Simulation summary

Formula & Symmetry & Case & Functional & Remark & Result & experimental value \\
\hline
Hg4 Se5 Zn1 & I$\bar{4}$, tetragonal & - & MACE-MPA-0 (machine-learned potential) & - & volume 29 Å³/atom & - \\
Mg1 Ti2 & C2/m, monoclinic & - & PET-MAD-S 1.6 (machine-learned potential) & - & volume 19 Å³/atom & - \\
Br5 Cl1 Cs2 Ge1 & I4mm, tetragonal & - & LDA & - & theoretical E$_{gap}$ 0.5 eV & - \\
Pb5 S4 Se2 Sn1 & P$\bar{3}$m1, trigonal & (11$\bar{2}$0) plane strained biaxially by -1.2% & LC-ωPBE & - & volume 26 Å³/atom & - \\
Ca1 Ga1 La1 Pd1 & F$\bar{4}$3m, cubic & - & PET-OMat-S (machine-learned potential) & - & longitudinal sound speed in the polycrystalline material 3.414 km s⁻¹; polycrystalline shear wave velocity 1.464 km s⁻¹; elastic Debye temperature θ$_D$ 169.0 K & - \\
Ba4 Br1 H1 N2 & R$\bar{3}$m, rhombohedral & (0001) plane strained biaxially by -1.5% & vdW-DF3-opt2 & - & theoretical smallest direct gap 1.127 eV & - \\
In2 Se2 Sn1 Te2 & R3m, rhombohedral & - & LDA & - & N(E) within ~0.2 eV of E$_F$ 0.257 states/eV per atom & - \\
tetragonal zirconium(IV) oxide & - & - & r2SCAN & without LO-TO splitting & top zone-centre optical mode 648 cm-1 & highest zone-centre phonon 648 cm⁻¹ (tetragonal, powder, Raman spectroscopy) \\